Calculated properties

| Compound | Space group | Theory | Result | lab value |
|---|---|---|---|---|
| double perovskite Ba2CoWO6 | - | DFT-r2SCAN | spontaneous magnetization 0.00 T; energy gain of the FM state over the most stable alternative spin configuration -12 meV per magnetic atom | saturation moment per atom 0.21 μB (in a saturating field, 1.6 K, pulsed-field magnetization) |
| double perovskite strontium copper tungstate | - | r2SCAN+U | spontaneous magnetization 0.00 T; energy gain of the FM state over the most stable alternative spin configuration -16 meV per magnetic atom | - |
| ferroferric oxide (Fe3O4) | Imma | r2SCAN+U | spontaneous magnetization 0.62 T | Fe3O4 (magnetite, Fd-3m): saturation magnetisation 0.603 T (298 K) |
| VAu4 | I4/m | DFT-r2SCAN | spontaneous magnetization 0.00 T; absolute value of the spin polarization at E_F 0.00 %; energy gain of the FM state over the most stable alternative spin configuration -83 meV per magnetic atom | saturation moment per atom 0.2013 μB (pulsed-field magnetization) |
| chromium(II) orthosilicate (Cr2SiO4) | Fddd | r2SCAN+U | spontaneous magnetization 0.00 T | - |